First-principles data

With rev-vdW-DF2, we obtain for Se in R3̄, rhombohedral (remark: doubtful) a theoretical smallest direct gap of 1.214 eV. When Se (P3221) is measured, the smallest direct gap is 1.95 eV (at an unstated temperature).

Calculations on In₂Ga₅As₇ in R3m, rhombohedral with HSEsol yield a mean electron effective mass of 0.05 electron masses.

With rSCAN, we obtain for zinc-blende AlP in F4̄3m, cubic (uniaxial strain ε = +2% along [110]) a volume of 20.7 Å³ per atom.

With hybrid DFT (HSE06), we obtain for CdSnGe₂As₄ in I4̄, tetragonal (remark: doubtful: the cell and its end members may not have kept one structure) an energy of mixing from CdGeAs2 and SnGeAs2 in the I-42d structure of 42.80 meV/atom.

Calculations on SrCu₂O₂ in I4₁/amd, tetragonal (uniaxial strain ε = -2% along [001]) with PET-OMAD-S (machine-learned potential) yield an energy relative to the unstrained cell of 2.509 meV/atom and a uniaxial stress, positive in tension of -2.873 GPa.

With DFT (r2SCAN), we obtain for NbRuCo₂ in P4/mmm, tetragonal (under +3% shear between [001] and [110]) a density of states within about 0.2 eV of the Fermi level of 0.907 states/eV per atom, a mean Fermi velocity of 3.541 10⁵ m/s, an energy relative to the unstrained cell of 6.249 meV/atom and a shear stress of 5.316 GPa.

Calculations on CaPdCuGe2 in I-4m2 with DFT (r2SCAN) yield a resistivity at 300 K of 19.3 μΩ cm.

Calculations on ZrNbAs in I4/mmm, tetragonal ((001) plane strained biaxially by +1.6%) with hybrid DFT (HSE06) yield a volume of 18.6 Å³ per atom.

With DFT-PBEsol, we obtain for NbO2 in Pa-3 a formation energy of -2.41 eV per atom. Experiment gives NbO2 (I41/a) a formation enthalpy of -796.2 kJ/mol, or -2.751 eV/atom (298 K).

Calculations on BaSi2 in P6/mmm (-2% biaxial strain in the (11-20) plane) with SevenNet-0 (machine-learned potential) (remark: without LO-TO splitting) yield a highest zone-center phonon frequency of 283 cm⁻¹. In the lab, BaSi2 (orthorhombic, Pnma) shows a highest zone-centre phonon of 486 cm⁻¹ (film, Raman microscopy).

Calculations on SnGe₈C in R3m, rhombohedral with DFT (LDA) yield a theoretical band gap of 0.00 eV.

Calculations on Al₃Ga₂PAs₄ in Imm2, orthorhombic (at 2 GPa) with GFN1-xTB (tight binding) yield a lowest optical phonon at the zone centre (negative if imaginary) of 50.62 cm⁻¹.

With DFT (r2SCAN), we obtain for Ni₃C in R3̄c, rhombohedral ((0001) plane strained biaxially by -1.2%) a volume of 9.5 Å³ per atom.

Calculations on BaNiO₃ in P6₃mc, hexagonal (uniaxial strain ε = +3% along [112̄0]) with optB88-vdW (remark: doubtful) yield a volume of 13.6 Å³ per atom. In the lab, unstrained BaNiO3 (P63mc) shows a volume of 13.20 Å³/atom (diffraction).

With DFT (r2SCAN), we obtain for BeCu2GeS4 in I-42m a lattice constant a of 5.072 Å, a lattice constant c of 10.66 Å, a density of 4.079 g/cm³, a mean distance to the nearest neighbour of 2.189 Å and a mean distance from S to its 4 nearest neighbours of 2.236 Å.

Calculations on Ba₃Lu₄O₉ in R3, rhombohedral with r2SCAN+D3(BJ) yield a volume of 16.0 Å³ per atom. Experimentally, it has a volume of 16.24 Å³/atom (diffraction).

With PET-OMAD-S (machine-learned potential), we obtain for BaSr₂Tl₃S₃Cl₃ in Cm, monoclinic ((001) plane strained biaxially by +2%) a volume of 31.5 Å³ per atom.

With DFT (r2SCAN), we obtain for MgSc₂Al in Fm3̄m, cubic a volume of 20.8 Å³ per atom.

Calculations on ZrSi2 in Cmcm (at 6 GPa) with PET-OMat-S (machine-learned potential) yield a lowest optical phonon at the zone centre (negative if imaginary) of 162.3 cm⁻¹.

Calculations on BTaO₄ in F4̄3m, cubic with hybrid DFT (HSE06) yield a density of 3.898 g/cm³, a mean distance to the nearest neighbour of 1.518 Å, a lattice constant a of 7.582 Å and a mean distance from the Ta site to its 4 nearest neighbours of 1.827 Å. Experimentally, BTaO4 (behierite, I41/amd) has a density of 7.86 g/cm³.

With DFT (r2SCAN), we obtain for VFe₄AlSi₂ in R3̄m, rhombohedral ((101̄0) plane strained biaxially by -1.5%) (remark: without LO-TO splitting) a highest zone-center phonon frequency of 418 cm⁻¹.

With r2SCAN+SOC, we obtain for Y6AlGaN2 in Fm-3m (+2.25% shear strain between [110] and [001]) a theoretical band gap of 0.00 eV.

With DFT (r2SCAN), we obtain for Ga₂AlNP₂ in Imm2, orthorhombic ((001) plane strained biaxially by -3%) a longest distance from N to its first shell of neighbours of 2.072 Å and a strain normal to the (001) plane of 3.079 %.

With N12, we obtain for MgHg₂Se₂Te in Imm2, orthorhombic (remark: without LO-TO splitting) a highest zone-center phonon frequency of 271 cm⁻¹.